## monoclinic Mo4CoGaSe5S3 in Cm, No. 8
PBEsol+DMFT results
remark: doubtful: the cells may differ in a second way, such as a distortion that only some of them made, so their differences needn't come from the stated change
computed band gap: 0.52 eV

## CaMg5Sn6 in C2/m, (010) surface, 21.5 Å film
HSE06 results
computed band gap: 0.00 eV

## monoclinic Sn3SiSeO7 in C2, No. 5
HSE06 results
computed band gap: 1.90 eV

## (001)-oriented monoclinic Ca4PtAu surface in C2/c, No. 15, slab thickness = 8.2 Å
HSE06 results
computed band gap: 0.00 eV

## Zn5SSe2Te2 in Cm, (010) surface, 4.1 Å film
HSE06 results
computed band gap: 3.42 eV

## (010)-oriented monoclinic Y2RhSi2 surface in C2/m, No. 12, slab thickness = 6.3 Å
r2SCAN+D3(BJ) results
computed band gap: 0.00 eV

## (100)-oriented orthorhombic V4Pd surface in Fmmm, No. 69, slab thickness = 7.7 Å
HSE06 results
computed band gap: 0.00 eV

## FeCo4Pt, (10-10) film, about 10 Å thick, with Ni for the outermost Co
HSE06 results
computed band gap: 0.00 eV

## rhombohedral ZnAlAsS in R3m, No. 160
HSE06 results
computed band gap: 2.21 eV

## PbS2, (010) film, about 10 Å thick, with Ge for the outermost Pb
r2SCAN results
computed band gap: 0.32 eV

## monoclinic MgSnZn2O4 in Cm, No. 8
r2SCAN results
computed band gap: 1.79 eV

## tetragonal K4Mg4As2BiSb in I4mm, No. 107
PBEsol results
computed band gap: 0.83 eV

## Ti6C5O in C2/m, (010) surface, 13.6 Å film
HSE06 results
computed band gap: 0.00 eV

## trigonal BaInSnH in P3m1, No. 156
r2SCAN results
computed band gap: 0.62 eV

## (010)-oriented monoclinic Pb6Se5Te surface in C2/m, No. 12, slab thickness = 6.5 Å
LDA results
computed band gap: 0.00 eV

## (100)-oriented orthorhombic HfSi2C3 surface in Imm2, No. 44, slab thickness = 9.6 Å
r2SCAN+D3(BJ) results
computed band gap: 1.29 eV

## Li3As in P63/mmc
HSE06 results
computed band gap: 1.20 eV

## FeSO4 in Pmn21, (100) surface, 5.9 Å film
PBEsol+DMFT results
remark: not the ground state
computed band gap: 4.87 eV

## LaY3In2, (110) film, approximately 9 Å in thickness, {10-10}-oriented in the parent hexagonal frame, gallium in place of the outermost indium
HSEsol results
computed band gap: 0.00 eV

## TaVMoC2 in R3m, (11-20) surface, 9.1 Å film
HSE06 results
computed band gap: 0.00 eV

## orthorhombic Sc2LiAgHf2Se8 in Imm2, No. 44
HSE06 results
computed band gap: 1.40 eV

## Fe3PtNi2, (110) film, ≈7-Å-thick layer with the outermost Fe substituted by Mn, indices in the ordered crystal's lattice basis
r2SCAN results
computed band gap: 0.00 eV

## (100)-oriented orthorhombic In3PAs2 surface in Imm2, No. 44, slab thickness = 4.3 Å
WC results
computed band gap: 1.74 eV
experiment: bulk In3PAs2 (alloy, F-43m): band gap 0.7 eV (0 K, transmission edge and photoluminescence)

## triclinic CsVAsPS7 in P1, No. 1
HSE06 results
computed band gap: 2.35 eV